Computed values

Calculations on SnO (tin monoxide) (Cmc2₁) (under an applied pressure of 6 GPa) with rev-vdW-DF2 yield a lattice constant a of 4.620 Å, a lattice constant b of 4.728 Å, a lattice constant c of 11.34 Å, a density of 7.226 g/cm³, a mean distance to the nearest neighbour of 2.147 Å and a shortest distance from O to its first shell of neighbours of 2.147 Å. Experimentally, SnO (Cmc21) has a = 5, b = 5.72, c = 11.12 Å (diffraction, on the paper's own axes). Experimentally, SnO (romarchite, P4/nmm) at ambient pressure has a density of 6.398 g/cm³ (X-ray density). Calculations on NbMoPt6 (P-6m2) (-1% uniaxial strain along [0001]) with PBEsol yield a volume of 15.1 Å³ per atom. Calculations on Ni₄SiGe₃ (Pm) with LDA yield a density of states within about 0.2 eV of the Fermi level of 0.294 states/eV per atom. With r²SCAN+D4, we obtain for MgZnO₂ (Cm) (Cm chemical order, 54% hetero-pairs) (remark: doubtful: it includes the strain energy of another functional's geometry) an energy relative to the Pmn21 order of -4.926 meV/atom. Calculations on SeI (Aea2) with r²SCAN+D3(BJ) yield a calculated smallest direct gap of 1.550 eV. With PBE, we obtain for NaAgClBr (R3m) (+2% biaxial strain parallel to (0001)) (remark: without LO-TO splitting) a highest zone-center phonon frequency of 149 cm⁻¹. With PBEsol, we obtain for Na₂Mn₂AsBi (P4mm) a formation energy of -0.07 eV per atom. With PBE, we obtain for HfZr₃O₈ (P4̄m2) (under uniaxial strain of +3.6% in the [001] direction, other dimensions fixed) a mean electron effective mass of 0.99 electron masses.